Calculated properties

* In$_{2}$AlPSb$_{2}$ (P3m1), neutral point defect V$_\text{P}$ (next to 4 In), 48 atoms per supercell: PBEsol+D3(BJ) calculated gap between filled and empty levels 0.000 eV
* MgAu$_{2}$O$_{4}$ (C2/c), neutral point defect Au$_\text{Mg}$, 28 atoms per supercell: DFT (PBEsol) (remark: doubtful: it relaxed to a cell whose proportions differ from the given one's by over 8%) net spin moment of the cell 0.999 μB, largest spin moment on one atom 0.395 μB
* Sc$_{4}$Hf$_{3}$ZrIr$_{4}$Co$_{4}$ (P-43m): PET-OMat-S (machine-learned potential) bulk modulus 153 GPa
* BaSrGeS$_{4}$ (P2$_{1}$/m), point defect B$_\text{Ge}$, with 25% boron: DFT-LDA calculated widest gap near the Fermi level 2.122 eV, calculated gap between filled and empty levels 0.000 eV
* SrZn$_{2}$InGa (0 1 0) (Imm2), 8.7 Å thick layer: BLYP work function 2.81 eV
* Ga2SnTe (I-42d), (110) surface, 8.7 Å film: HSE06 hybrid DFT ionization energy 4.71 eV
* ZrFeSb (P63mc), (11-20) surface, 10.8 Å film: DFT-LDA (remark: doubtful: it includes the strain energy of another functional's geometry) surface energy 1.96 J/m2
* AgAu$_{3}$Cd$_{2}$O$_{8}$ (P-1): DFT (PBEsol) mean electron effective mass 1.20 m_e
* PtNi$_{5}$ (1 1 0) (P4/mmm), 5.5 Å thick layer: DFT (PBEsol) net magnetic moment 0.65 μB/atom
* ordered LaP$_{0.2}$Sb$_{0.8}$ (0 0 1) (I4/mmm), 15.9 Å thick layer: DFT-LDA density of states within about 0.2 eV of the Fermi level 0.125 states/eV per atom
* Ba$_{5}$SrTiO$_{8}$ (Immm): HSE06 hybrid DFT formation energy -2.77 eV/atom
* Co$_{2}$Ni$_{4}$Cu$_{3}$Pt (C2): PET-OMat-S (machine-learned potential) transverse speed of sound in a polycrystal 2.701 km/s, elastic Debye temperature 397.5 K
* Cs$_{2}$TcBr$_{6}$ (1 1 0) (Fm-3m), 11.1 Å thick layer: r2SCAN+SOC work function 5.54 eV
* Ta$_{2}$Mo$_{3}$ (R-3m): OFR2 density of states within about 0.2 eV of the Fermi level 0.475 states/eV per atom
* Ba$_{2}$Ag (1 1 0) (I4/mmm), 11.5 Å thick layer: r2SCAN meta-GGA density of states within about 0.2 eV of the Fermi level 1.116 states/eV per atom
* ZrPdSn (0 1 0) (Pnma), 4.5 Å thick layer: vdW-DF3-opt2 (remark: doubtful: it includes the strain energy of another functional's geometry) surface energy 1.36 J/m2
* CsKS (P4/nmm): DFT (PBEsol) mean electron effective mass 0.30 m_e
* CsKLiSb (P2$_{1}$/m): PET-MAD-S 1.6 (machine-learned potential) shear modulus (Hill average) 7.17 GPa, Young's modulus (Hill average) 18.28 GPa, highest zone-centre vibration of the computed cell 463.8 cm⁻¹, energy of mixing from K2LiSb and Cs2LiSb in the Cmcm structure -4.936 meV/atom, Poisson's ratio (Hill average) 0.275, longitudinal speed of sound in a polycrystal 2.680 km/s
* Zr$_{2}$Pt$_{9}$Sn (P4/mmm), point defect Cu$_\text{Pt}$ (site 2 of 4), on 1 of 18 sublattice sites: DFT (PBEsol) density of states within about 0.4 eV of the Fermi level 0.294 states/eV per atom
* Mg8YZn4 (I4/mmm), Cd substituting for Mg (14-fold site), 1 in 32: r2SCAN meta-GGA substitution energy -0.10 eV
* GaBP2 (P-4m2), Si substituting for B, 25% Si: HSE06 hybrid DFT calculated widest gap near the Fermi level 1.290 eV, calculated gap between filled and empty levels 0.000 eV
* AA-stacked graphite (C), neutral point defect V$_\text{C}$, 72-site supercell, all Δμ = 0 relative to the elemental phases: TM (remark: doubtful: it includes the strain energy of another functional's geometry) formation energy 8.11 eV; vs measured: C (graphite, P63/mmc): vacancy formation energy 7 eV
* NdNi2B2C (I4/mmm), V_Nd^{0}, 30-atom host supercell: BEEF-vdW (remark: doubtful: the cells may be in different spin or electronic states, so their differences needn't come from the stated change) density of states within about 0.4 eV of the Fermi level 0.784 states/eV per atom, spin polarisation near the Fermi level 63.32 %
* Sc$_{2}$RhPd (P4/mmm): vdW-DF-cx density of states within about 0.2 eV of the Fermi level 0.578 states/eV per atom, mean Fermi velocity 5.175 10⁵ m/s
* TiTaW$_{2}$ (P-3m1), neutral point defect Ti$_\text{W}$ (next to 4 Ta, 3 Ti and 1 W), 36 atoms per supercell: HSE06 hybrid DFT density of states within about 0.4 eV of the Fermi level 0.805 states/eV per atom
* NbVI$_{6}$ (P-31m): rVV10 (remark: doubtful: the moment doesn't fit the electron count, so bands are partly filled on this k-mesh) density of states within about 0.4 eV of the Fermi level 0.677 states/eV per atom, spin polarisation near the Fermi level 60.59 %, largest spin moment on one atom 2.207 μB
* beta-InSe (P6$_{3}$/mmc), point defect Sn$_\text{Se}$, on 1 of 16 sublattice sites: HSE06+D3(BJ) (remark: doubtful) calculated widest gap near the Fermi level 0.366 eV; vs measured: undoped InSe (P63/mmc): band gap 1.34 eV (single crystal, 17 K, optical absorption edge)
* PtOF2, Se substituting for F (2-fold site) in a sheet, 1 in 16: r2SCAN meta-GGA (remark: doubtful) electron affinity 7.25 eV
* Hf$_{3}$Si (1 0 0) (I-4), 10.8 Å thick layer: DFT (PBEsol) surface energy 2.15 J/m2
* Engel's salt (KMgH$_{9}$C$_{2}$O$_{10}$), neutral point defect V$_\text{H}$ (site 1 of 5), 46 atoms per supercell: r2SCAN meta-GGA net spin moment of the cell 1 μB, largest spin moment on one atom 0.278 μB
* ZrIBr$_{2}$ (Amm2), point defect Te$_\text{I}$, on 1 of 8 sublattice sites: DFT-LDA (remark: doubtful: it includes the strain energy of another functional's geometry) substitution energy 0.51 eV
* KAuSe (0 1 0) (Cmcm), 12.2 Å thick layer: DFT (PBEsol) electron affinity 2.52 eV